First-principles data

Formula & Symmetry & System & Method & Remark & Result & experimental value \\
\hline
Li2SO4·H2O & P2_1 & on the r2SCAN structure & B3LYP & - & calculated E_gap 7.96 eV & - \\
orthorhombic NdFeO3 & - & on the r2SCAN+U structure & DFT-HSE06 & 4f levels left out & calculated E_gap 3.63 eV & optical gap 2.06 eV (orthorhombic) \\
cubic ScN & - & - & DFT (LDA) & - & a-axis length 4.427 Å & a = 4.44 Å (diffraction) \\
Na2MnGe2Se6 & I4/mcm & - & HSEsol & - & average volume per atom 26.8 Å³/atom & volume 26.19 Å³/atom (153 K, diffraction) \\
pyrite-type MnSe2 & Pa-3 & - & HSE06+D3 & D3 may have made this false & average volume per atom 21.1 Å³/atom & volume 22.02 Å³/atom (diffraction) \\
α-Ce3Al & - & - & AM05 & - & average volume per atom 24.6 Å³/atom & volume 29.27 Å³/atom (diffraction) \\
chalcopyrite AgAlSe2 & I-42d & - & AM05 & - & formation energy from the elements -0.56 eV/atom & - \\
MgO & Fm-3m & on the r2SCAN+D4 structure & DFT-r2SCAN & of the electrons alone, at long wavelengths & refractive index 1.73; refractive index anisotropy (Δn) 0.000 & refractive index 1.74 (at 589 nm) \\